HfSiTa (Pnma) | PBEsol | average DOS within approximately ±0.4 eV of the Fermi level 0.504 states/eV per atom
rosiaite-type lead metaantimonate, (11-20) surface, 10.8 Å film | PBE | calculated bandgap 2.3 eV; vs measured: PbSb2O6 (P-31m): optical gap 3.54 eV (taking the edge as indirect, at an unstated temperature, by diffuse reflectance, on a powder)